First-principles data

Q: What does r2SCAN+rVV10 give for As₂S₂Te in #160 (on the lattice of Sb2S2Te) (remark: without LO-TO splitting)?
A: The maximum zone-center phonon frequency (no LO-TO splitting) is 242 1/cm.

Task: estimate the HSE06 result for CaMgAg in I4mm (remark: without LO-TO splitting).
Answer: maximum zone-center phonon frequency (no LO-TO splitting) 228 1/cm

Q: What does HSE06 give for NaGdSe₂ in #166 (-2.4% biaxial strain in the (0001) plane, other dimensions held) (remark: without LO-TO splitting)?
A: The maximum zone-center phonon frequency (no LO-TO splitting) is 197 1/cm.

Q: What does SOGGA give for Cu2O in Pn-3m (+1.5% shear strain between [110] and [001]) (remark: without LO-TO splitting)?
A: The maximum zone-center phonon frequency (no LO-TO splitting) is 663 1/cm.
In experiments on unstrained Cu2O (cuprite, Pn-3m), the highest zone-centre phonon is 605 cm⁻¹ (single crystal, infrared reflectance with Kramers-Kronig transformation).

Q: What does r²SCAN give for MgLaNi₂P₂ in #164 (-1.5% biaxial strain in the (11-20) plane, other dimensions held) (remark: without LO-TO splitting)?
A: The maximum zone-center phonon frequency (no LO-TO splitting) is 338 1/cm.

Q: What does PBEsol give for ZnAgGaTe₃ in #8 (remark: without LO-TO splitting)?
A: The maximum zone-center phonon frequency (no LO-TO splitting) is 215 1/cm.

Q: What does r²SCAN give for RhNiCuAl₃ in #99 (remark: without LO-TO splitting)?
A: The maximum zone-center phonon frequency (no LO-TO splitting) is 383 1/cm.

Q: What does r²SCAN give for PtPdSi₄ in #123 (remark: without LO-TO splitting)?
A: The maximum zone-center phonon frequency (no LO-TO splitting) is 383 1/cm.